First-principles data

At the DFT-PBE level, RhYH3 (Pm-3m) shows a magnetization M of 0.00 μ_B/atom.

When K2PbBe2F8 (R-3m) is measured, the volume is 13.55 Å³/atom (diffraction). At the DFT-r2SCAN level, K2PbBe2F8 (R-3m) shows a volume per atom of 13.3 Å³/atom.

At the r²SCAN+rVV10 level, AuAgCs2Cl6 (I4/mmm) (remark: or more) shows an electron effective mass in the heaviest direction of 50 m₀ and a max(m_e*, m_h*) over all directions of 50 m₀.

According to DFT-r2SCAN, MgLaSiB3 (P4/mmm) has an E_form of -0.56 eV per atom.

According to DFT-r2SCAN, Ga4Li5 (P-3m1) has an E_form of -0.37 eV per atom.

At the DFT-PBEsol level, Pd2Ca2Li (Immm) (compare: mixture) shows a V_0 (PBEsol) of 20.84 Å³/atom and a PBEsol formation energy of -0.572 eV per atom.

At the r²SCAN+rVV10 level, Hf2S (P63/mmc) shows a hyperbolic window width ΔE of 0.00 eV, a CIELAB chroma of 3, a CIE 1976 lightness (L*) of 76, an a* of 1, a yellowness (b*) of 3 and a lowest principal plasma energy of 3.01 eV.

According to DFT-r2SCAN, CuRhLi2 (R-3m) (remark: the magnetic order is undecided) has a largest local moment of 0.34 μB, a saturation magnetic polarisation J_s of 0.00 T, an abs((N_↑ − N_↓)/(N_↑ + N_↓)) at E_F of 0.0 % and an energy gain of the FM state over the most stable alternative spin configuration of -0.5 meV per magnetic atom.

At the DFT-r2SCAN level, BaCaP2 (R-3m) shows a volume per atom of 29.3 Å³/atom.

According to HSE06, on the structure from r²SCAN+rVV10, of the electrons alone, at long wavelengths, rock-salt SrPo has a HSE06 birefringence of 0.000 and a n_HSE06 of 2.477.

At the DFT-r2SCAN level, CrVO4-type GaPO4 (Cmcm) (remark: without LO-TO splitting) shows a highest optical phonon frequency at Γ of 1172 cm⁻¹.

At the r²SCAN, from the Fermi surface level, Rh3CsS6 (P-31m) shows a mean plasma frequency of 1.55 eV.

According to DFT-HSE06, Nd2Ti2O7 (I-42d) (remark: 4f levels left out) has a computed direct band gap of 4.58 eV.

At the DFT-r2SCAN level, NaLiZnSe2 (Amm2) shows a ρ of 3.86 g cm⁻³, a ΔE vs. competing phases of 24 meV atom⁻¹ and a cohesive energy E_c of 2.98 eV per atom.

According to DFT-r2SCAN, Li6CuSi2 (P-3m1) has a ρ of 2.14 g cm⁻³, a ΔE vs. competing phases of 150 meV atom⁻¹, a cohesive energy E_c of 2.64 eV per atom and a DOS at the Fermi level of 0.24 per eV per atom.

At the GW (G0W0@r²SCAN) level, HgVO3 (C2/m) shows a computed band gap E_g of 3.41 eV.

According to DFT-r2SCAN, Ta2CaO6 (P-3) (remark: without LO-TO splitting) has a highest optical phonon frequency at Γ of 766 cm⁻¹.

At the DFT-r2SCAN level, PrAgSn (P63mc) shows a ρ of 7.87 g cm⁻³, a ΔE vs. competing phases of -60 meV atom⁻¹ and a DOS at the Fermi level of 0.13 per eV per atom.

At the DFT-r2SCAN level, CuSm3GeS7 (P6_3) shows an electronic part of the relative permittivity (ε_el) of 7.09, a frequency of the softest optical mode at the Brillouin-zone center of 50 cm⁻¹, a highest Γ-point phonon frequency including LO–TO splitting of 440 cm⁻¹ and a mean polar phonon frequency of 118 cm⁻¹.

At the r²SCAN, of the electrons alone, at long wavelengths level, BeN3Cl (C2/m) shows a linear birefringence of 0.288 and an index of refraction of 1.675.

According to DFT-PBEsol, CaZr2N3 (P-3m1) has a ρ_ph(300 K) along the most conductive axis of 30.89 μΩ·cm, an electrical resistivity anisotropy ratio (max/min) of 2.19, a phonon-limited electrical resistivity at 77 K from the Ziman formula of 3.10 μΩ·cm, a phonon-limited TCR at 300 K of 0.44 % per K, an electron mean free time in the Drude model at 300 K of 6.8 fs and a DFT-PBEsol intraband plasma frequency of 4.36 eV.

According to DFT-HSE06, V2Pb2BaO8 (R-3m) has a computed band gap E_g of 4.42 eV.

According to r²SCAN+rVV10 with independent particles and HSE06's gap, Sn2SeS (Pmn2_1) has a high-frequency dielectric constant ε_∞ in the independent-particle approximation of 13.51, a polarization anisotropy of the absorption onset of 0.22 eV, a theoretical maximum solar cell efficiency for a film 500 nm thick of 20.5 % and a linear absorption coefficient at a wavelength of 589 nm of 20.32 per μm.

According to DFT-r2SCAN, ZnLa2O4 (Cmce) has a ρ of 6.88 g cm⁻³, a ΔE vs. competing phases of 57 meV atom⁻¹ and a cohesive energy E_c of 6.00 eV per atom.

In the lab, KSb (P21/c) shows a density of 3.52 g/cm³ (X-ray). At the r²SCAN+rVV10 level, KSb (P2_12_12_1) shows a ρ of 3.51 g cm⁻³, a ΔE vs. competing phases of -37 meV atom⁻¹ and a cohesive energy E_c of 2.42 eV per atom.

In experiments on AlNaF4 (Cmcm), the volume is 11.84 Å³/atom (diffraction). According to r²SCAN+rVV10, AlNaF4 (Cmc2_1) has a volume per atom of 11.6 Å³/atom.

At the DFT-HSE06 level, YB3O6 (P1) shows a computed direct band gap of 7.13 eV.

At the DFT-PBEsol level, WC-type RuB shows a ρ_ph(300 K) along the most conductive axis of 4.76 μΩ·cm, an electrical resistivity anisotropy ratio (max/min) of 3.65, a phonon-limited electrical resistivity at 77 K from the Ziman formula of 0.41 μΩ·cm, a phonon-limited TCR at 300 K of 0.443 % per K, an electron mean free time in the Drude model at 300 K of 22.5 fs and a DFT-PBEsol intraband plasma frequency of 5.89 eV.

At the DFT-PBEsol level, KMg2Hg2 (I4/mmm) shows an electron-phonon-coupling-weighted log-average phonon energy of 6.5 meV, an intrinsic London penetration depth of 48 nm, a superconducting coherence length in the clean limit of 2063 nm and a λ × mean-squared phonon energy of 64 meV².

At the r²SCAN+D4 level, Y2GeTe7 (Cmm2) shows a ρ of 6.34 g cm⁻³, a ΔE vs. competing phases of 45 meV atom⁻¹ and a DOS at the Fermi level of 0.27 per eV per atom.

According to DFT-HSE06, TlTcO4 (Pnma) has a computed band gap E_g of 3.35 eV.

According to DFT-r2SCAN, TiPN3 (P21) has a magnetization M of 0.00 μ_B/atom.